Computed values

DFT-PBEsol run on Ca4MgSe6Sr (space group C2/m) (remark: doubtful) finished: electron effective mass m* = 0.39 m₀
MACE-MPA-0 (machine-learned potential) run on MgMnPtRh (space group F-43m) finished: K0 = 155 GPa
DFT-r2SCAN run on Hf3Ni3Ge2Si (space group P-62m) finished: ρ_calc = 10.99 g/cc, average distance from each atom to its closest neighbor = 2.520 Å, a-axis lattice constant = 6.393 Å, unit-cell parameter c = 3.777 Å, avg. NN distance at the Ni site (12 neighbors) = 2.741 Å
DFT-PBEsol run on Al3GaLa2Pd4 (space group P-4m2), under uniaxial strain of -3.6% in the [001] direction finished: applied uniaxial stress (σ > 0 for tension) = -2.064 GPa
DFT-PBEsol run on Ta2GaC MAX phase (space group P63/mmc) finished: cell volume per atom = 14 A^3/atom
DFT-PBEsol run on rhombohedral KNbO3 (space group R3m), (10-10) plane strained biaxially by +1% finished: theoretical minimum direct band gap = 2.901 eV
DFT-HSE06 run on Pd4PtSe (space group C2/m) finished: electronic density of states near the Fermi level (within about 0.2 eV) = 0.527 states/eV per atom
rev-vdW-DF2 run on Pt2S2Se4Sn (space group P-3m1) finished: ΔHf = -0.4 eV per atom
BEEF-vdW run on Au3Cd (space group I4/mmm), under uniaxial strain of +1% in the [110] direction finished: cell volume per atom = 19 A^3/atom; vs measured: unstrained Au3Cd (P4/mmm): volume 17.46 Å³/atom (diffraction)
DFT (LDA) run on ordered Cd0.2Hg0.8Te (space group I-4) (remark: without LO-TO splitting) finished: highest-frequency Γ mode without LO–TO splitting = 168 1/cm; vs measured: Cd0.2Hg0.8Te (alloy, F-43m): highest zone-centre phonon 153.7 cm⁻¹ (film, 30 K, far-infrared reflectivity)
DFT-PBEsol run on Cs3I2ORb (space group Immm) finished: cell volume per atom = 44 A^3/atom
PET-OMat-S (machine-learned potential) run on CoCuNi2Pt4 (space group P4mm) finished: lowest ω_opt(Γ) (< 0 if imaginary) = 49.20 1/cm